Calculated properties

orthorhombic Pr$_{2}$Pt$_{3}$ intermetallic [Cmce], (0 1 0) surface plane
functional: r2SCAN meta-GGA
work function: 3.95 eV

WSeS [P-3m1]
functional: optB88-vdW
volume: 19.8 Å³ per atom

zircon GeO$_{4}$Th
functional: r2SCAN meta-GGA
shear modulus: 56 GPa
Young's modulus: 152 GPa

monoclinic lithium tantalum molybdenum oxide (Li$_{32}$Ta$_{31}$MoO$_{64}$) [Cm]
functional: r2SCAN meta-GGA
formation energy: -2.56 eV per atom

monoclinic Ag$_{2}$CdS$_{3}$SeSn [Pc]
functional: r2SCAN+rVV10
volume: 25.0 Å³ per atom

monoclinic Ag$_{2}$Al$_{2}$S$_{3}$Se [C2], Va$_{Ag}$[0] center, silver-rich environment
functional: r2SCAN+rVV10
formation energy: 1.18 eV

Pb2WO5 [C2/m]
functional: r2SCAN+U
bulk modulus: 35 GPa

CaAg16Mg7Ge8O32 [I-4], (101) surface
functional: r2SCAN meta-GGA
remark: may be polar
surface energy: 0.90 J/m²

Sc2S3 [Fddd]
functional: QSGW with the vertex
band gap by QSGW with the vertex: 2.53 eV
least direct gap by QSGW with the vertex: 2.56 eV
observed: band gap 2.8 eV

ScWO4 [P-1]
functional: HSE06+D3
magnetic moment: 0.00 μB per atom

cubic Ge$_{32}$NbSi$_{31}$ [P$\bar{4}$3m]
functional: HSE06 hybrid DFT
theoretical band gap: 0.79 eV

chalcopyrite As$_{2}$MgSi [I$\bar{4}$2d]
functional: r2SCAN+rVV10
bulk modulus: 67 GPa

rhombohedral rubidium yttrium telluride (RbYTe$_{2}$) [R$\bar{3}$m], Sb$_{Te}$ center
functional: r2SCAN+rVV10, against HSE06's band edges
defect's deepest level, from the nearer band edge: 0.72 eV
defect's acceptor level, above the valence-band top: 0.72 eV

tetragonal Sc$_{2}$CoGa$_{8}$ intermetallic [P4/mmm], pH: 7
functional: a Pourbaix diagram (r2SCAN, with tabulated energies of ions and oxides)
driving force to decompose in water at pH 7 and 0 V: 1.67 eV per atom
share of its atoms other than O and H that dissolve or leave as gas at pH 7 and 0 V: 9 %
volume of the solids with oxygen that it turns into at pH 7 and 0 V, over its own: 1.5

hexagonal indium gallium sulfide (InGaS$_{3}$) [P6$_{1}$]
functional: HSE06 with spin-orbit coupling where it matters, at 300 K
density-of-states mass of the holes in HSE06: 5.63 mₑ

hexagonal Pt$_{3}$Tl$_{2}$ intermetallic [P6$_{3}$/mmc], (10$\bar{1}$1) surface plane
functional: r2SCAN meta-GGA
surface energy: 0.90 J/m²

CdSiN2 [Pna21]
functional: HSEsol
volume: 11.6 Å³ per atom

orthorhombic TaNb$_{2}$Au intermetallic [Ama2], (1 1 0) surface plane
functional: the study of adsorption in HSE06+D4 (starting from r2SCAN's structures)
adsorption energy of H by HSE06+D4: -1.30 eV
adsorption energy of CH3 by HSE06+D4: -0.53 eV
adsorption energy of H less that of CH3 by HSE06+D4: -0.77 eV

cubic gadolinium aluminum oxide (Gd$_{3}$AlO) [Pm$\bar{3}$m], (1 1 0) surface plane
functional: r2SCAN+rVV10
surface energy: 1.38 J/m²

monoclinic Ag$_{5}$Ga$_{2}$ intermetallic [C2/c], (2 0 1) surface plane
functional: r2SCAN meta-GGA
remark: on (201), O next to Ga, H to Ag and Ga
energy of H2O's fragments side by side in r2SCAN: 0.33 eV

polarite (BiPbPd$_{2}$)
functional: r2SCAN meta-GGA
formation energy: -0.28 eV per atom

orthorhombic zirconium niobium boride (ZrNbB$_{3}$) [Cmcm]
functional: r2SCAN meta-GGA
magnetic moment: 0.00 μB per atom

tetragonal scandium hafnium antimonide (ScHfSb) [I4/mmm]
functional: r2SCAN+rVV10
mean energy of a set of vacancies: 1.86 eV

chalcopyrite AgAlTe$_{2}$
functional: HSE06 hybrid DFT
theoretical least direct gap: 2.12 eV
theoretical band gap with spin-orbit coupling: 1.91 eV
observed: band gap 2.3 eV, band gap 2.27 eV (300 K, room-temperature measurement quoted from Tell et al.)